1. Zr2Se (space group P63/mmc): hybrid DFT (HSE06) (remark: without LO-TO splitting) maximum zone-center phonon frequency (no LO-TO splitting) 252 cm^-1
2. aluminium chloride (space group R-3), under 4.5 GPa: DFT (LDA) (remark: without LO-TO splitting) maximum zone-center phonon frequency (no LO-TO splitting) 473 cm^-1
3. PdC2 (space group Pa-3): DFT-PBEsol (remark: without LO-TO splitting) maximum zone-center phonon frequency (no LO-TO splitting) 1417 cm^-1
4. MgYZn2Pb (space group I-4m2): hybrid DFT (HSE06) (remark: without LO-TO splitting) maximum zone-center phonon frequency (no LO-TO splitting) 255 cm^-1
5. Pb3Ge2Si (space group P3m1): PET-OMat-S (machine-learned potential) (remark: without LO-TO splitting) maximum zone-center phonon frequency (no LO-TO splitting) 274 cm^-1
6. Li3LaAs2 (space group P-3m1): DFT (r2SCAN) (remark: without LO-TO splitting) maximum zone-center phonon frequency (no LO-TO splitting) 410 cm^-1
7. HfV3C2N2 (space group Pmmm): DFT-PBEsol (remark: without LO-TO splitting) maximum zone-center phonon frequency (no LO-TO splitting) 729 cm^-1
8. Al2BAs3 (space group P3m1), uniaxial strain ε = +0.5% along [0001]: DFT (r2SCAN) (remark: without LO-TO splitting) maximum zone-center phonon frequency (no LO-TO splitting) 631 cm^-1
9. Hf2TiS2Se4 (space group P3m1): r2SCAN+D3(BJ) (remark: without LO-TO splitting) maximum zone-center phonon frequency (no LO-TO splitting) 329 cm^-1
10. MgWO4 (space group P21/c): hybrid DFT (HSE06) (remark: without LO-TO splitting) maximum zone-center phonon frequency (no LO-TO splitting) 1065 cm^-1; vs measured: MgWO4 (wolframite, P2/c): highest zone-centre phonon = 916.8 cm⁻¹ (single crystal, Raman scattering)
11. Cd3ZnS2Te2 (space group P3m1), under 1.5 GPa: DFT (r2SCAN) (remark: without LO-TO splitting) maximum zone-center phonon frequency (no LO-TO splitting) 315 cm^-1
12. IrNiIn4 (space group P4/mmm): PET-OMat-S (machine-learned potential) (remark: without LO-TO splitting) maximum zone-center phonon frequency (no LO-TO splitting) 169 cm^-1
13. InAlTe3 (space group P21/m), on the lattice of BiAlTe3: DFT (r2SCAN) (remark: without LO-TO splitting) maximum zone-center phonon frequency (no LO-TO splitting) 377 cm^-1
14. K2CaCl4 (space group C2/m): hybrid DFT (HSE06) (remark: without LO-TO splitting) maximum zone-center phonon frequency (no LO-TO splitting) 247 cm^-1
15. Cs3TeO4H (space group P-43m): DFT-PBEsol (remark: without LO-TO splitting) maximum zone-center phonon frequency (no LO-TO splitting) 753 cm^-1
16. Cd2Pb2ZnSe5 (space group R3m): DFT (r2SCAN) (remark: without LO-TO splitting) maximum zone-center phonon frequency (no LO-TO splitting) 205 cm^-1